Computed values

crystal; symmetry; system; theory; remark; result; observed
monoclinic KTaSb2O6; Pc; -; r2SCAN; -; average volume per atom 17.4 Å³/atom; -
hexagonal barium monoaluminate; P63; -; r2SCAN; -; "ρ_calc 4.07 g/cm³; E_compound − E_competing phases -23 meV/atom; atomization energy per atom 6.27 eV atom⁻¹"; -
AlB2-type BaGa2; -; spin-orbit: if heavy; r2SCAN; -; "electrical resistivity due to phonon scattering at 300 K in the direction of highest conductivity (r²SCAN plus any spin-orbit coupling correction) 63.53 μΩ·cm; ρ_max/ρ_min over directions (r2SCAN, SOC-corrected where applicable) 3.33; electrical resistivity due to phonon scattering at 77 K in the Ziman approximation, using r2SCAN with any correction for spin-orbit interaction 16.38 μΩ·cm; d ln ρe-ph/dT at T = 300 K (r2SCAN, SOC-corrected where applicable) 0.348 % per K; τ_Drude (300 K, r2SCAN, SOC-corrected where applicable) 6.9 fs; r2SCAN plasma frequency 2.92 eV"; -
orthorhombic Mg2SnN(110) slab; Pbcm; -; r2SCAN; perhaps lowered by a distortion; γ_surf 0.82 J m-2; -
trigonal K3V5O14 (potassium pentavanadate); P31m; -; HSE06, on the structure from r2SCAN, of the electrons alone, at long wavelengths; -; "optical birefringence from the HSE06 hybrid functional 0.401; HSE06 refractive index 1.931"; -
orthorhombic La4Cu2O9(111) slab; Pbcn; -; r2SCAN+U; -; γ_surf 1.01 J m-2; -
Tl2Ni2(SO4)3; P213; temperature: 300; r2SCAN+U; -; "four-phonon contribution to the total scattering rate of heat-carrying phonons at 300 K (BTE, r2SCAN+U) 23.3 %; MFP above which phonons contribute half of κL at 300 K from the Boltzmann transport equation with r²SCAN+U 19.1 nm"; -
rhombohedral CaSn3S4; R-3m; -; r2SCAN; -; average volume per atom 24.5 Å³/atom; -
rhombohedral Ba4In2Se5; R-3m; -; HSE06; -; calculated smallest valence-to-conduction band separation at the same k-point 1.95 eV; -
gamma-tellurium dioxide; P212121; wavelength: 193; HSE06 with independent particles, at long wavelengths; -; "static refractive index (HSE06, independent-particle approximation) 2.01; zero-frequency IPA birefringence from the HSE06 band structure 0.073"; "TeO2 (P41212): refractive index 2.35; TeO2 (tellurite, Pbca): size of the birefringence 0.35 (single crystal, at 671 nm)"
rhombohedral Ba2BiAlO6; R-3m; -; r2SCAN; -; calculated electronic band gap 1.49 eV; -
tetragonal CuAu3Ga2Al2Te8; P-4; -; r2SCAN+rVV10; -; magnetic moment 0.00 μB/atom; -
hexagonal Tm2PdSi3; P6/mmm; -; r2SCAN; -; "shear modulus 69 GPa; E-modulus 172 GPa"; -
Co2SiO4; Fd-3m; -; r2SCAN; -; average volume per atom 9.6 Å³/atom; Co2SiO4 (Pnma): volume 10.51 Å³/atom (2 K, diffraction)
Bi2GeSe4; Cm; -; r2SCAN+D4; -; magnetic moment 0.00 μB/atom; -
Sr3LuBi3; R3c; -; strained cells' stresses (r2SCAN+rVV10); -; longitudinal modulus CL as entered in AMSET 70 GPa; -
chalcopyrite copper indium telluride; -; -; r2SCAN+rVV10; -; E_f -0.33 eV atom⁻¹; formation enthalpy -107.1 kJ/mol
B2SeS; P-3m1; -; r2SCAN+D4; -; calculated electronic band gap 2.04 eV; -
Os4Te3Se5; P1; -; r2SCAN+rVV10; -; "shear modulus 108 GPa; E-modulus 265 GPa"; -
monoclinic AsTe2; P21/c; -; r2SCAN+D4; -; E_f 0.02 eV atom⁻¹; -
rhombohedral BaThFe6Ir2Sb24(10-11) slab; R-3; NM calculation; r2SCAN; may be polar; γ_surf 0.89 J m-2; -
SrWO4; P21/c; temperature: 300; PBEsol; -; "largest principal value of the PBEsol BTE lattice thermal conductivity tensor at 300 K 1.19 W m⁻¹ K⁻¹; average lattice thermal conductivity of the isotopically pure crystal at 300 K (BTE, PBEsol) 1.03 W m⁻¹ K⁻¹; 4ph share of the total scattering rate of heat-carrying phonons in a PBEsol phonon BTE calculation at 300 K 16.5 %; phonon mean free path at 50% cumulative lattice thermal conductivity at 300 K (BTE, PBEsol) 6.3 nm; lattice thermal conductivity along the a axis at 300 K from the Boltzmann transport equation with the PBEsol functional 0.82 W m⁻¹ K⁻¹; κL along b at 300 K (BTE, PBEsol) 1.08 W m⁻¹ K⁻¹"; SrWO4 (I41/a): thermal conductivity 3.133 W/(m K) (in the basal plane, 303.15 K, laser flash diffusivity with DSC specific heat)
orthorhombic CsRb4GeAs3; Pnma; -; HSE06; -; "calculated smallest valence-to-conduction band separation at the same k-point 0.98 eV; ρ_calc 3.71 g/cm³; E_compound − E_competing phases -14 meV/atom"; -
monoclinic Bi2Ti2O7 (bismuth pyrotitanate); Cc; -; r2SCAN; -; calculated electronic band gap 2.85 eV; Bi2Ti2O7 (Fd-3m): band gap 3.0 eV
monoclinic CuCdAlTe3; Cm; -; HSE06; -; "calculated smallest valence-to-conduction band separation at the same k-point 1.52 eV; calculated fundamental gap including spin–orbit effects 1.36 eV"; -
tetragonal Ba3SrNiO5; P4/nmm; -; r2SCAN+U; -; bulk modulus B0 88 GPa; -
tetragonal Mg4RhPt; I422; spin-orbit: if heavy; the Boltzmann equation for a metal (r2SCAN, scaled by Ziman's formula, with PBEsol's spin-orbit correction); -; electrical resistivity due to phonon scattering at 77 K in the Ziman approximation, using r2SCAN with any correction for spin-orbit interaction 1.02 μΩ·cm; -
CuAu-ordered GaAlN2; P-4m2; -; HSE06; -; calculated electronic band gap 4.18 eV; -
HgZnTe2; Ibam; -; r2SCAN+rVV10; -; E_f -0.29 eV atom⁻¹; -
orthorhombic Mg2NbO2F3; Pnma; -; r2SCAN; -; highest principal lattice thermal conductivity (LTC) at 300 K from an r2SCAN phonon BTE calculation 18.82 W m⁻¹ K⁻¹; -
cubic CdHfF6; Fm-3m; -; HSE06; -; calculated electronic band gap 8.03 eV; -
monoclinic MnFe3Ga; P21/m; -; r2SCAN; -; "ρ_calc 7.69 g/cm³; E_compound − E_competing phases 82 meV/atom; atomization energy per atom 4.05 eV atom⁻¹; density of states at the Fermi level 0.53 per eV per atom"; -